Computed values

As measured, Nb2O5 (P2/m) has a shear modulus of 58.5 GPa (polycrystal, 295 K, sonic resonance). As measured, Nb2O5 (phase not stated) has a Young's modulus of 180 GPa (298 K). According to r²SCAN+rVV10, diniobium pentoxide (Nb$_2$O$_5$) [C2/m] has a shear modulus of 49.5 GPa and a Young's modulus of 128 GPa. According to r2SCAN, Li$_3$AuS$_2$ [P4$_2$/mcm] (gap: HSE06, wavelength: 1550, thickness: 500) has a calculated Kane energy of the transition across the least direct gap of 0.49 eV. When MnF3 (monoclinic, C2/c) is measured, the ordered moment is 4 μB (for Mn, neutron diffraction). At the r²SCAN+U level, manganic fluoride (MnF$_3$) [P2$_1$/c] shows a largest atomic moment of 3.34 μB and a magnetisation of 0.90 T. At the r2SCAN level, Th4OsAs3 [P4/nmm] shows a net magnetic moment of 0.00 μB/atom.